Calculated properties

Fe₂₉InO₄₀ (space group I4̄); r2SCAN+U; maximum local moment m_max: 3.95 μ_B; μ_0M_s: 0.72 T; min(E_non-FM) − EFM: -174 meV per magnetic atom
distorted infinite-layer CaFeO₂; r2SCAN+U; maximum local moment m_max: 3.35 μ_B; μ_0M_s: 0.00 T; min(E_non-FM) − EFM: -92 meV per magnetic atom
Sr7CdTi6Ir2O24 (space group P2); HSE06; maximum local moment m_max: 0.46 μ_B; μ_0M_s: 0.00 T; min(E_non-FM) − EFM: -5 meV per magnetic atom
CoGe₁₅Te₈Se₈ (space group P1); r2SCAN; maximum local moment m_max: 2.30 μ_B; μ_0M_s: 0.00 T; min(E_non-FM) − EFM: -12 meV per magnetic atom
Ca23CrHf4O32 (space group P2/m); r2SCAN0 (remark: the magnetic order is undecided); maximum local moment m_max: 3.34 μ_B; μ_0M_s: 0.05 T
CuMg₃₁O₃₂ (space group P4/mmm); r2SCAN0 (remark: the magnetic order is undecided); maximum local moment m_max: 0.81 μ_B; μ_0M_s: 0.02 T
BaIn (space group R3̄m); r2SCAN+rVV10; maximum local moment m_max: 0.07 μ_B; μ_0M_s: 0.00 T; absolute value of the spin polarization at EF: 0.00 %; min(E_non-FM) − EFM: -12 meV per magnetic atom
CoMoSeO₆ (space group P2₁2₁2); r2SCAN+U+rVV10; maximum local moment m_max: 2.61 μ_B; μ_0M_s: 0.00 T; min(E_non-FM) − EFM: -11 meV per magnetic atom
Zr₂Cr₄Si₅ (space group Ibam); r2SCAN; maximum local moment m_max: 1.86 μ_B; μ_0M_s: 0.00 T; absolute value of the spin polarization at EF: 0.00 %; min(E_non-FM) − EFM: -63 meV per magnetic atom
Sc6In2O (space group Fm-3m); r2SCAN; maximum local moment m_max: 0.30 μ_B; μ_0M_s: 0.24 T; absolute value of the spin polarization at EF: 74 %; min(E_non-FM) − EFM: 18 meV per magnetic atom
Mg₃Hg₁₂TiS₁₆ (space group I4̄3m); r2SCAN+rVV10 (remark: the magnetic order is undecided); maximum local moment m_max: 1.07 μ_B; μ_0M_s: 0.02 T; absolute value of the spin polarization at EF: 83 %; min(E_non-FM) − EFM: 2 meV per magnetic atom
Ba₁₆Mn₇TiO₃₂ (space group C2/m); r2SCAN+U (remark: the magnetic order is undecided); maximum local moment m_max: 2.63 μ_B; μ_0M_s: 0.04 T; min(E_non-FM) − EFM: -26 meV per magnetic atom
Bi7PdSb24S48 (space group P1); r2SCAN+rVV10 (remark: the magnetic order is undecided); maximum local moment m_max: 0.34 μ_B; μ_0M_s: 0.01 T; min(E_non-FM) − EFM: 0.0 meV per magnetic atom
Y27GeN26 (space group Fm-3m); HSE06 (remark: the magnetic order is undecided); maximum local moment m_max: 0.30 μ_B; μ_0M_s: 0.01 T
Sc₂MgN (space group R3̄m); r2SCAN; maximum local moment m_max: 0.15 μ_B; μ_0M_s: 0.00 T; absolute value of the spin polarization at EF: 0.00 %; min(E_non-FM) − EFM: -4 meV per magnetic atom
Sr₈Y₃Cu₈ZrNb₄O₃₂ (space group Cm); r2SCAN; maximum local moment m_max: 0.44 μ_B; μ_0M_s: 0.00 T; absolute value of the spin polarization at EF: 0.00 %
FeNiSi (space group Pnma); PBEsol; maximum local moment m_max: 1.43 μ_B; μ_0M_s: 0.54 T; absolute value of the spin polarization at EF: 70 %; min(E_non-FM) − EFM: 34 meV per magnetic atom
TiVO₃ (space group R3̄); r2SCAN+U; maximum local moment m_max: 2.06 μ_B; μ_0M_s: 0.00 T; min(E_non-FM) − EFM: -211 meV per magnetic atom
Sc₆IrSb₂ (space group P6̄2m); r2SCAN+rVV10 (remark: the magnetic order is undecided); maximum local moment m_max: 0.34 μ_B; μ_0M_s: 0.18 T; absolute value of the spin polarization at EF: 28 %; min(E_non-FM) − EFM: 4 meV per magnetic atom
FePd₂Se₂ (space group Ibam); r2SCAN; maximum local moment m_max: 2.75 μ_B; μ_0M_s: 0.00 T; absolute value of the spin polarization at EF: 0.00 %; min(E_non-FM) − EFM: -85 meV per magnetic atom
Hf8Ti15RuO48 (space group P1); r2SCAN (remark: the magnetic order is undecided); maximum local moment m_max: 1.07 μ_B; μ_0M_s: 0.03 T; min(E_non-FM) − EFM: 0.0 meV per magnetic atom
Ni₃Cu₇ (space group R3̄m); r2SCAN (remark: the magnetic order is undecided); maximum local moment m_max: 0.82 μ_B; μ_0M_s: 0.00 T; absolute value of the spin polarization at EF: 0.00 %; min(E_non-FM) − EFM: -3 meV per magnetic atom
perovskite YVO₃ (space group Pnma); r2SCANh (remark: the magnetic order is undecided); maximum local moment m_max: 1.52 μ_B; μ_0M_s: 0.42 T; vs expt.: ordered moment 1.6 μB (distorted perovskite, below 71 K, for V, neutron scattering)
MnFeAl₄ (space group P4/mmm); r2SCAN; maximum local moment m_max: 2.89 μ_B; μ_0M_s: 0.00 T; absolute value of the spin polarization at EF: 0.00 %; min(E_non-FM) − EFM: -14 meV per magnetic atom